{"formula": "ordered TiPtS1.5Se2.5", "sg": "Pm", "case": "+0.75% axial strain in the [001] direction", "xc": "rVV10", "a-axis lattice constant [Å]": 6.296, "b lattice parameter [Å]": 3.636, "cell length c [Å]": 11.31, "density ρ [g cm⁻³]": 6.264, "nearest-neighbor distance averaged over all atoms [Å]": 2.501, "minimum first-shell distance around S [Å]": 2.445}
{"formula": "ordered PtS0.75Se1.25", "sg": "P3m1", "case": "biaxial ε_∥ = +3%, (0001) plane", "xc": "r2SCAN+D3(BJ)", "a-axis lattice constant [Å]": 3.771, "cell length c [Å]": 19.41, "density ρ [g cm⁻³]": 8.831, "nearest-neighbor distance averaged over all atoms [Å]": 2.486, "minimum first-shell distance around S [Å]": 2.455, "longest S–neighbour distance in the first coordination sphere [Å]": 2.457}
{"formula": "Pb3SSeTe", "sg": "I4mm", "xc": "HSE06", "a-axis lattice constant [Å]": 4.406, "cell length c [Å]": 19.07, "density ρ [g cm⁻³]": 7.717, "nearest-neighbor distance averaged over all atoms [Å]": 2.923, "average distance between Pb and its 6 nearest neighbours [Å]": 3.147}
{"formula": "Ag2VPO6", "sg": "C2/m", "case": "under 4 GPa", "xc": "r2SCAN", "a-axis lattice constant [Å]": 12.03, "b lattice parameter [Å]": 6.208, "cell length c [Å]": 6.221, "density ρ [g cm⁻³]": 5.629, "nearest-neighbor distance averaged over all atoms [Å]": 1.706, "minimum first-shell distance around P [Å]": 1.523, "lab value": "Ag2VPO6 (C2/m): a = 12.431, b = 6.298, c = 6.3 Å (single crystal, single-crystal X-ray diffraction, on the paper's own axes)"}
{"formula": "ordered Si0.5Ge0.5", "sg": "P-6m2", "case": "biaxial ε_∥ = +1%, (0001) plane", "xc": "r2SCAN", "a-axis lattice constant [Å]": 3.945, "cell length c [Å]": 6.437, "density ρ [g cm⁻³]": 3.857, "nearest-neighbor distance averaged over all atoms [Å]": 2.390, "minimum first-shell distance around Ge [Å]": 2.414, "longest Ge–neighbour distance in the first coordination sphere [Å]": 2.471}
{"formula": "LiPd2Cu9", "sg": "P-3m1", "xc": "r2SCAN", "a-axis lattice constant [Å]": 5.161, "cell length c [Å]": 6.334, "density ρ [g cm⁻³]": 8.997, "nearest-neighbor distance averaged over all atoms [Å]": 2.566}
{"formula": "PtRhB2", "sg": "I-4m2", "case": "under 4.5 GPa", "xc": "r2SCAN", "a-axis lattice constant [Å]": 3.767, "cell length c [Å]": 7.363, "density ρ [g cm⁻³]": 10.16, "nearest-neighbor distance averaged over all atoms [Å]": 1.915, "minimum first-shell distance around Pt [Å]": 2.128, "longest Pt–neighbour distance in the first coordination sphere [Å]": 2.128}
{"formula": "scandium orthotantalate (ScTaO4)", "sg": "C2/c", "case": "biaxial ε_∥ = -1.2%, (001) plane", "xc": "HSE06", "a-axis lattice constant [Å]": 6.675, "b lattice parameter [Å]": 10.51, "cell length c [Å]": 4.929, "density ρ [g cm⁻³]": 7.387, "nearest-neighbor distance averaged over all atoms [Å]": 1.934, "minimum first-shell distance around Sc [Å]": 2.109}